DFT results

Crystal & Symmetry & experiment & Theory & Volume [Å³ per atom] \\
\hline
trigonal silver monoiodide & P3̄m1 & AgI (P6mm): volume = 34.45 Å³/atom (diffraction) & rVV10 & 32.8 \\